compound; space group; case; theory; result; measured
trigonal MgZn2O3; P-3m1, trigonal; -; HISS; calculated band-gap energy 4.83 eV; MgZn2O3 (alloy, P63mc): band gap = 3.99 eV (film, optical transmission)
Bi3SbS6; -; (110)-oriented film, about 8 Å thick (on the ordered crystal's own axes); PBEsol; electron affinity (EA) 4.38 eV; -